DFT results

compound, symmetry, system, functional, remark, calculated energy gap [eV], observed
Ca2OTe, P4/nmm, -, r²SCAN, -, 2.29, -
Pb2VO4, P4_2/mbc, -, HSE06, -, 2.24, -
La6NiW2O13Cl5, P-1, -, HSE06, -, 1.84, -
ThCN, C2/m, -, r²SCAN, -, 1.64, -
LiDyO2, Pnma, -, HSE06, 4f levels left out, 6.32, -
GeS, P-3c1, -, optB86b-vdW, -, 0.44, "GeS (orthorhombic layered, Pnma): band gap = 1.69 eV (80 K, optical absorption)"
B20 PtAl, P213, -, r²SCAN, -, 0.00, "band gap = 0 eV (cubic chiral B20 (FeSi type), metallic, no gap)"
ordered Mg0.25Zn0.75Te, P-43m, -, G0W0 with spin-orbit coupling, -, 2.43, "Mg0.25Zn0.75Te (alloy, F-43m): band gap = 2.4 eV (UV-vis-NIR transmittance)"
Zn5I2O12, P312, -, HSE06, -, 2.22, -
Ga4O5, P-1, NM calculation, r²SCAN, -, 1.28, -
CsYAc2Sb2Te2, R-3m, -, HSE06, -, 0.70, -
Hg10Zn6BeTcO18, P1, -, HSEsol, -, 2.06, -
Al2Si2O7, P-1, -, HSE06, -, 7.70, -
Pb2ZrO4, P4_2/mbc, -, HSE06, -, 3.33, -
NaTi6O11, C2/m, -, r²SCAN, -, 0.00, -
BaSb2As, C2, -, HSE06, -, 0.00, -
Bi11Te10Se4Cl6, R-3m, -, r2SCAN+rVV10, -, 0.00, -
Ac2SiCl2, P-3m1, -, HSE06, -, 1.01, -
CoScCrO4, P4122, -, HSE06, -, 3.87, -
BaAg3Sb2, C2/m, -, r2SCAN+rVV10, -, 0.00, -
Ga2HfSe2S2, P-3m1, -, HSE06, -, 1.23, -
Cs24Th11PoSe36, Cm, -, HSEsol, -, 2.66, -
Ca2Ag2InV3O12, Cc, -, HSE06, -, 3.76, -
LiSrCaMg2AlN4, P2_1/m, -, HSE06, -, 3.29, -